Simulation summary

## rhombohedral Bi$_2$AsSe (No. 166)
r2SCAN+rVV10 results
volume: 27.1 Å³/atom

## Y4CuTe3 (Cmmm)
r2SCAN+rVV10 results
volume: 27.8 Å³/atom

## AgCdGaTe3 (I-42d)
r2SCAN+rVV10 results
volume: 31.6 Å³/atom

## monoclinic LuLi$_3$Br$_6$ (No. 5)
r²SCAN results
volume: 26.1 Å³/atom

## monoclinic SnHgCu$_2$SeS$_3$ (No. 8)
r²SCAN results
volume: 22.1 Å³/atom

## tetragonal Mn$_3$LiO$_6$ (No. 141)
r²SCAN results
volume: 10.2 Å³/atom

## orthorhombic Sc$_2$SbSe (No. 59)
r2SCAN+rVV10 results
volume: 23.1 Å³/atom

## orthorhombic Cr$_3$C$_2$ (No. 63)
r2SCAN+rVV10 results
volume: 9.1 Å³/atom
observed: Cr3C2 (Pnma): volume 8.98 Å³/atom (diffraction)

## tetragonal Cu$_2$SrO$_2$ (No. 141)
r2SCAN+rVV10 results
volume: 14.3 Å³/atom

## monoclinic MoTa$_2$Te$_6$ (No. 12)
r2SCAN+D4 results
volume: 26.9 Å³/atom

## tetragonal Si$_2$BAs (No. 122)
r²SCAN results
volume: 16.2 Å³/atom

## monoclinic AlCdCuS$_3$ (No. 8)
r²SCAN results
volume: 20.5 Å³/atom

## trigonal V$_2$Sc$_4$O$_9$ (No. 165)
r2SCAN+U results
volume: 11.2 Å³/atom

## orthorhombic RhYGe (No. 62)
r²SCAN results
volume: 18.7 Å³/atom

## hexagonal Zn$_5$La (No. 191)
r²SCAN results
volume: 17.8 Å³/atom
observed: volume 18.36 Å³/atom (296 K, diffraction)

## trigonal Al$_8$Ti$_{24}$C$_{16}$O (No. 156), no spin
r²SCAN results
volume: 12.6 Å³/atom

## monoclinic Zr$_5$BaO$_{11}$ (No. 14)
r²SCAN results
volume: 14.8 Å³/atom

## LiMgPdSb (F-43m)
GGA-PBEsol results
volume: 16.9 Å³/atom

## Rb2TeCl4 (P4/mmm)
r2SCAN+rVV10 results
volume: 33.6 Å³/atom

## HgSnBi2 (I-42d)
r2SCAN+rVV10 results
volume: 37.8 Å³/atom

## rhombohedral Sc$_3$S$_2$ (No. 166)
r2SCAN+rVV10 results
volume: 19.4 Å³/atom

## Ni4Cu3 (I4/mmm)
r²SCAN results
volume: 10.9 Å³/atom

## triclinic In$_3$CdAsTe$_4$ (No. 1)
r2SCAN+rVV10 results
volume: 33.6 Å³/atom

## triclinic Mo$_{12}$ZrSc$_7$O$_{48}$ (No. 1)
r²SCAN results
volume: 18.3 Å³/atom